First-principles data

ordered Hg₀.₅Zn₀.₅Se₀.₅Te₀.₅ (space group R3m), -3% isotropic strain within the (10-10) plane | Stillinger-Weber (force field) | total energy per atom referenced to zero strain: 14.17 meV per atom | average in-plane stress (σxx + σyy)/2 (tensile > 0): -2.744 GPa
InAlO₃ (space group R32), -0.75% isotropic strain within the (11-20) plane | PBE | average volume per atom: 10.8 A^3/atom
ordered Ba₀.₅Sr₀.₅HfO₃ (space group P4/mmm), uniaxially strained by +2% along [010] | r2SCAN | total energy per atom referenced to zero strain: 4.439 meV per atom | uniaxial tensile stress (negative in compression): 4.979 GPa
Sc2InN3 (space group P4/mmm) | PBEsol | wavenumber of the lowest-lying optical phonon at the Brillouin zone centre (negative if imaginary): 90.95 1/cm
CoNiCu (space group P3m1) | PBEsol | magnetic moment: 0.75 μ_B/atom
Ni₃Zn₃Sn₂ (space group Pmm2) | PBE | E_form: -0.05 eV per atom
AgCrSe2 (space group R3m) | PBE+rVV10L+U | magnetic moment: 0.75 μ_B/atom; vs measured: saturation moment per atom = 0.7 μB (hexagonal delafossite-type, polar R3m, single crystal, in a saturating field, pulsed-field magnetization)
Ti₂Ag (space group I4/mmm), uniaxially strained by +1.5% along [110] | LDA | average strain perpendicular to the loading direction: -0.578 %
BiSb₃STe₅ (space group R3m) | HSE06 | calculated band-gap energy: 0.40 eV
ordered W₀.₅Mo₀.₅SSe, 2D form | HSE06 | CBM depth below vacuum: 3.89 eV
cubic MoC (space group Fm-3m) | r2SCAN | DOS near EF (about ±0.2 eV): 0.617 states/eV per atom | average vF: 6.118 10⁵ m/s
beta-Ti | SevenNet-0 (machine-learned potential) | bulk modulus B0: 93 GPa; vs measured: bulk modulus = 89.6 GPa (β, adiabatic, just above the transformation temperature to the β-phase)
SnGe₂S₃ (space group P-3m1) | rSCAN (remark: doubtful: it includes the strain energy of another functional's geometry) | E_form: -0.22 eV per atom
rock-salt GeSe (space group Fm-3m) | AM05 | average volume per atom: 21.6 A^3/atom; vs measured: GeSe (Pnma): volume = 22.57 Å³/atom (diffraction)
PtGeSTe (space group R3m) | WC | DOS near EF (about ±0.2 eV): 0.510 states/eV per atom | average vF: 8.351 10⁵ m/s
MgGeO₂ (space group P3m1) | PBEsol | electron effective mass: 0.83 m0
InAlBi2 (space group R-3m) | PBE | DOS near EF (about ±0.2 eV): 0.615 states/eV per atom | average vF: 8.136 10⁵ m/s
W₂MoReS₈ (space group P3m1), under +4.5% shear between [1-100] and [0001] | r2SCAN+rVV10 | DOS near EF (about ±0.4 eV): 0.277 states/eV per atom
ordered YIn₀.₅Ga₀.₅O₃ (space group P-6m2), +2% (0001) biaxial strain, out-of-plane dimension fixed | PBEsol | electron effective mass: 0.36 m0
Ir₂NiCu (space group I4/mmm) | PBE | crystal density: 16.09 g cm⁻³ | average nearest-neighbor distance: 2.626 Å | lattice parameter a: 3.795 Å | c-axis lattice parameter: 7.259 Å | mean distance d_avg of the 12 nearest atoms from the Ir site: 2.645 Å
TaNb₂N₃ (space group P-6m2) | r2SCAN | average volume per atom: 10.8 A^3/atom
ordered Sn₀.₂₅Si₀.₇₅O₂ (space group P3) | RPBE | calculated band-gap energy: 3.62 eV
ordered Mg₀.₂₅Zn₀.₇₅Se (space group Cm) | vdW-DF2 | wavenumber of the lowest-lying optical phonon at the Brillouin zone centre (negative if imaginary): 49.25 1/cm
GeO₂ (space group Cc), +1.5% isotropic strain within the (001) plane | PBE | lattice parameter a: 5.276 Å | lattice parameter b: 9.168 Å | c-axis lattice parameter: 8.586 Å | crystal density: 3.347 g cm⁻³ | average nearest-neighbor distance: 1.762 Å | shortest bond length from Ge to its first coordination sphere: 1.757 Å; vs measured: unstrained GeO2 (rutile structure, P42/mnm): density = 6.279 g/cm³ (298 K)